Computed values

At the PBEsol level, VIr2(001) surface [No. 141] (t_film = 17.3 Å) shows an E_vac − E_F of 5.18 eV.
According to HSE06, a film with its surfaces parallel to the (11-20) planes of ordered Hf0.75Ti0.25P (about 7 Å thick, with antimony in place of the outermost phosphorus) has a D(E) averaged from about 0.2 eV below to about 0.2 eV above E_F of 0.420 states/eV per atom.
According to HSE06, SrPb2Te3(11-20) surface [No. 164] (t_film = 6.9 Å) has an average nearest-neighbor distance ⟨d_NN⟩ of 3.109 Å, a geometric slab thickness excluding atomic radii of 4.633 Å and a min. internuclear distance of 3.033 Å.
At the r2SCAN level, IrCo(001) surface [No. 141] (t_film = 7.4 Å) shows a calculated VBM–CBM gap of 0.00 eV.
At the PBEsol+SOC level, Sc substituting for Ca in CaCl2 [Pbcn] (1 in 8) shows a total spin magnetic moment of the cell of 0.999 μB, a largest local magnetic moment (spin contribution) of 0.716 μB and a magnitude of the largest atomic orbital magnetic moment of 0.005 μB.
At the v2-sregTM level, a sheet of TaBSe [R-3m] (1 layer) shows a D(E) averaged from about 0.2 eV below to about 0.2 eV above E_F of 0.196 states/eV per atom.
According to r2SCAN, the (100) surface of BaAuIn2Ge [I4mm] (4.7 Å film) has an average nearest-neighbor distance ⟨d_NN⟩ of 2.842 Å, a geometric slab thickness excluding atomic radii of 2.857 Å and a min. internuclear distance of 2.605 Å.
At the r2SCAN+D3(BJ) level, Y6ScInN8 [No. 10] shows a calculated widest band gap in the vicinity of the Fermi level of 0.874 eV and a calculated energy gap between occupied and unoccupied states of 0.874 eV.
According to PBEsol, ordered Ba0.5Ca0.5S [No. 194] has a calculated widest band gap in the vicinity of the Fermi level of 1.893 eV and a calculated energy gap between occupied and unoccupied states of 1.893 eV.
At the LDA level, MnAl6Si2(10-10) surface [No. 189] (t_film = 11.8 Å) shows a calculated VBM–CBM gap of 0.00 eV.
According to PBEsol, HfMoN2(010) surface [No. 62] (t_film = 4.5 Å) has an E_vac − E_F of 3.90 eV.
At the HSE06 level, La3PtCu(010) surface [No. 12] (t_film = 4.0 Å) shows an E_vac − E_F of 2.52 eV.
At the PBEsol level, Na3PuO4 [Fmmm] shows a calculated energy gap between occupied and unoccupied states of 0.000 eV.
According to HSE06+D3(BJ), a 2D sheet of ordered GaSe0.5S0.5 [No. 10] (thickness 1 layer) has an ionization potential (IP) of 6.49 eV.
According to r2SCAN, FeCo3Pt2Ni6 [No. 71] has a net magnetic moment μ of 1.17 μB per atom.
According to MS1, Ga replacing Al (site 6 of 7) in Ti4ZnAl11 [No. 99] (4.55% Ga substitution) has a D(E) averaged from about 0.4 eV below to about 0.4 eV above E_F of 0.355 states/eV per atom.
At the r2SCAN level, MgCr5Se8 [No. 216] shows an E_f of -0.90 eV per atom.
According to r2SCAN+D3(BJ), Bi4Sb2Se9 [P-1] has a reciprocal of the direction-averaged inverse hole effective mass of 0.266 m₀ and a ΔE_mix vs. R-3m Bi2Se3 and R-3m Sb2Se3 of -2.455 meV/atom.
At the HSE06 level, P substituting for Te (next to 6 Ca) in SrCa2Te3 [P-3m1] (16.7% P) shows a calculated widest band gap in the vicinity of the Fermi level of 1.030 eV, a calculated energy gap between occupied and unoccupied states of 0.755 eV and a total spin magnetic moment of the cell of 1 μB.
According to rSCAN, YLuGe2O7 [No. 5] (remark: doubtful: it includes the strain energy of another functional's geometry) has an E_f of -2.88 eV per atom.
At the HSE06 level, CaZrP2(11-20) surface [No. 160] (t_film = 7.6 Å) shows an electron affinity of 3.45 eV.
Measurements on bulk HfV2Ga4 (I4/mmm) find a band gap of 0 eV (a metal, no gap). At the HSEsol level, HfV2Ga4(101) surface [No. 139] (t_film = 8.0 Å) shows a calculated VBM–CBM gap of 0.00 eV.
According to r2SCAN, Rb2MgHF3(100) surface [No. 71] (t_film = 8.1 Å) has an ionization potential (IP) of 4.55 eV.
At the HSE12 level, the (100) surface of AcOBr [P4/nmm] (6.4 Å film) shows an ionization potential (IP) of 6.08 eV.